First-principles data

Formula, Space group, System, Theory, Result, measured
TiMo3Te8, Cm, "neutral Te vacancy (site 2 of 4), 24-atom cell", DFT-LDA, density of states within about 0.4 eV of the Fermi level 0.595 states/eV per atom, -
body-centered cubic W, -, -, hybrid DFT (HSE06), Poisson's ratio (Hill average) 0.277; longitudinal speed of sound in a polycrystal 5.404 km/s; transverse speed of sound in a polycrystal 3.001 km/s; elastic Debye temperature 396.4 K, "Poisson's ratio = 0.28 (bulk), longitudinal speed of sound = 5.233 km/s (298 K), transverse speed of sound = 2.89 km/s (polycrystal, 295 K), Debye temperature = 310 K (bcc, mean value)"